First-principles data

formula; symmetry; system; theory; remark; result; observed
CaZn₂Al₂; No. 123; -; DFT-PBEsol; -; room-temperature resistivity 8.7 micro-ohm cm; -
CoNiGa₂Ge₂; No. 115; -; DFT-r2SCAN; -; "DOS within ~0.4 eV of EF 0.543 states/eV per atom; highest zone-center phonon frequency of the computed cell 272.0 1/cm; energy of mixing ΔE_mix (reference states: CoGaGe and NiGaGe, both in space group P4/nmm) 29.14 meV atom⁻¹"; -
Li₂Ge; No. 63; -; OFR2; -; atomic volume 15.0 Å³/atom; -
2H-NbS₂; -; +4.5% [1-100]/[0001] shear strain; r²SCAN+D3(BJ); -; "mean nearest-neighbor separation 2.467 Å; minimum first-shell distance around S 2.466 Å; d_max from S to its first coordination shell 2.477 Å"; -
ZrAuAl₅; No. 123; -; MS2; -; E_form -0.32 eV atom⁻¹; -
Ba2NiLi; R3m; -; DFT-PBEsol; -; Debye temperature from elastic constants 124.0 K; -
MgZn₃O₄; No. 215; -3% strain applied along the [001] axis; DFT-PBEsol; -; theoretical direct gap Eg,dir 1.218 eV; Mg0.25Zn0.75O (alloy, wurtzite, P63mc): band gap = 3.8 eV (film, 300 K, optical absorption)
Cr₄Ru; No. 87; under biaxial strain of +2% in the (001) plane; DFT-PBEsol; -; "DOS within ~0.2 eV of EF 1.165 states/eV per atom; strain energy Es 14.46 meV atom⁻¹; direction-averaged in-plane stress σip (positive for tension) 9.665 GPa"; -
LiNbCu₄; No. 216; -; DFT-r2SCAN; -; DOS within ~0.2 eV of EF 0.651 states/eV per atom; -
Cd2Zn2S3Te; Amm2; at 4 GPa; DFT-r2SCAN; -; atomic volume 23.1 Å³/atom; -
ZrSnS₄; No. 156; 1/1 SL; r²SCAN+D3(BJ); -; highest zone-center phonon frequency of the computed cell 360.9 1/cm; -
L12 HfPt3; Pm-3m; -; DFT (LDA); -; DOS within ~0.2 eV of EF 0.079 states/eV per atom; -
TiTa2SiC4; P3m1; -; DFT-PBEsol; "doubtful; without LO-TO splitting"; highest Γ-point phonon frequency 706 1/cm; -
K₂TlCl₃; No. 71; +1.5% biaxial strain parallel to (100), zero out-of-plane strain; DFT-r2SCAN; -; minimum optical phonon frequency ω_min at the Γ point (imaginary modes negative) 43.17 1/cm; -
LiLaS₂; No. 141; -; DFT-r2SCAN; -; theoretical band-gap energy 2.51 eV; -
Nb4Ni; Fmmm; at 8 GPa; DFT-PBEsol; -; minimum optical phonon frequency ω_min at the Γ point (imaginary modes negative) 78.97 1/cm; -
SiGe; P4322; -1.2% uniaxial strain along [001]; WC; -; atomic volume 21.7 Å³/atom; -
A15 Nb₃Au; -; under biaxial strain of -1.5% in the (111) plane; DFT-PBEsol; -; atomic volume 17.1 Å³/atom; unstrained Nb3Au (Pm-3n): volume = 17.56 Å³/atom (diffraction)
YRhH₆; No. 166; -; DFT-PBEsol; -; bulk elastic modulus 84 GPa; -
TaV₃CN; No. 44; -; DFT-PBEsol; -; minimum optical phonon frequency ω_min at the Γ point (imaginary modes negative) 138.0 1/cm; -
Ca4TeSBr2; P2/m; -; PET-OMat-S (machine-learned potential); -; bulk elastic modulus 30 GPa; -
Ti₃Mo₂Pt; No. 123; at 2 gigapascals; DFT-r2SCAN; -; DOS within ~0.2 eV of EF 0.955 states/eV per atom; -
Co₂Fe₃; No. 12; under biaxial strain of -1.2% in the (001) plane; DFT-r2SCAN; -; "unit cell dimension a 11.55 Å; cell parameter along the b axis 3.959 Å; unit-cell parameter c 2.478 Å; theoretical density 8.442 g/cm3; mean nearest-neighbor separation 2.419 Å; minimum first-shell distance around Fe 2.416 Å"; -
AlCdInO₄; No. 160; -; AM05; -; atomic volume 12.5 Å³/atom; -
Ba2Sb; Fm-3m; -; AM05; -; "DOS within ~0.2 eV of EF 0.866 states/eV per atom; mean Fermi velocity ⟨vF⟩ 3.290 10⁵ m/s"; -
Pb₂Fe₂OS₂F₂; No. 139; lattice fixed to that of Ba₂Fe₂OS₂F₂; DFT-r2SCAN; without LO-TO splitting; highest Γ-point phonon frequency 430 1/cm; -
Ta2Mo2S7Se; P3m1; -; r²SCAN+D3(BJ); -; "unit cell dimension a 3.263 Å; unit-cell parameter c 24.75 Å; theoretical density 6.237 g/cm3; mean nearest-neighbor separation 2.444 Å"; -
Nb₃Pd; No. 223; -; DFT-PBEsol; -; atomic volume 16.9 Å³/atom; -
Pb₃FeNb₂O₉; No. 164; -; DFT-r2SCAN; -; atomic volume 13.1 Å³/atom; -
ZrSH₂; No. 160; -; DFT-HSE06; -; theoretical direct gap Eg,dir 0.964 eV; -
InGaAl₂N₃P; No. 6; -; DFT (LDA); -; DOS within ~0.2 eV of EF 0.058 states/eV per atom; -
YRu₂GeAs; No. 107; -; DFT-PBEsol; -; bulk elastic modulus 156 GPa; -